Simulation summary

AlGa3O6 (space group P-1, no. 2) by DD-r²SCANH with spin-orbit coupling => calculated band gap 6.12 eV [experimental value: Al0.5Ga1.5O3 (alloy, monoclinic beta, C2/m): band gap = 5.15 eV (film, XPS energy loss onset)]
MgO16Zn7 (space group R-3, no. 148) by r²SCANh => calculated band gap 4.19 eV
RuSe36W17 (space group Amm2, no. 38), spin-paired calculation by HSE06+D3 => calculated band gap 0.13 eV
AgHf7O16Sr (space group P1, no. 1) by r2SCAN => calculated band gap 0.84 eV
F4MgSn (space group C2, no. 5) by evGW0 => calculated band gap 6.39 eV
Mg2Cd3S5 (space group I-4m2) by HSE06 => calculated band gap 2.92 eV
CoOPSc (space group P4/nmm, no. 129) by r2SCAN => calculated band gap 0.00 eV
O48Pm15SbSe8 (space group P1, no. 1) by DD-RSH-CAM (remark: 4f levels left out) => calculated band gap 5.29 eV
BaCa6O(PO4)4 (space group R-3m) by TASK => calculated band gap 6.64 eV
La2LiO6Sb (space group P2_1/c, no. 14) by HSE06 => calculated band gap 6.00 eV
Al3Ga28O48Sb (space group P1, no. 1) by r²SCANh => calculated band gap 2.00 eV
Bi2CuKS4 (space group Cmc2_1, no. 36) by HSE06 => calculated band gap 1.50 eV
Hf15O32W (space group P1, no. 1) by HSE06 => calculated band gap 2.70 eV
S4Sc6Zn (space group Cmcm, no. 63) by r2SCAN => calculated band gap 0.00 eV
Cd31RuSe32 (space group P1) by HSE06 => calculated band gap 0.52 eV
La2O6PtZn (space group P2_1/c, no. 14) by HSE06 => calculated band gap 3.40 eV
hexagonal perovskite Ba5O15Ta4 by HSE06 => calculated band gap 4.52 eV [experimental value: band gap = 3.98 eV (powder, UV-vis diffuse reflectance)]
Co5Ir4 (space group I4/mmm, no. 139) by r2SCAN => calculated band gap 0.00 eV
Ga2HfO5 (space group Cmcm, no. 63) by HSE06 => calculated band gap 5.21 eV
C4O3Zr8 (space group C2/m, no. 12) by PBEsol => calculated band gap 0.00 eV
CrIn15P8Sb8 (space group C2, no. 5) by HSE06 => calculated band gap 0.23 eV
Cu32Hg15SnO64 (space group I-4) by r²SCAN+U => calculated band gap 0.00 eV
Zn2SnGeN4 (space group Pmn21) by DD-r²SCANH with spin-orbit coupling => calculated band gap 2.18 eV
ClH2Nd (space group R-3m, no. 166) by HSE06 (remark: 4f levels left out) => calculated band gap 2.58 eV
HfSSe2 (space group P2_1/m, no. 11) by HSE06+D3 => calculated band gap 0.89 eV
Zn16ZrTi7O32 (space group C2/m) by r²SCANh => calculated band gap 2.91 eV
Bi2O3 (space group Pccn) by HSE06 => calculated band gap 3.19 eV [experimental value: Bi2O3 (phase not stated): band gap = 2.8 eV (n-type)]
Mg3In2Ge3 (space group Pnma) by r2SCAN => calculated band gap 0.00 eV
O16Si7Tc (space group P1, no. 1) by HSE06 => calculated band gap 2.59 eV
BiCuTe2 (space group Pnma) by HSE06 => calculated band gap 0.76 eV
Ca2NbNdO6 (space group Pc, no. 7) by HSE06 (remark: 4f levels left out) => calculated band gap 5.34 eV
CaIn2Se4 (space group R-3m, no. 166) by G0W0 with spin-orbit coupling => calculated band gap 1.20 eV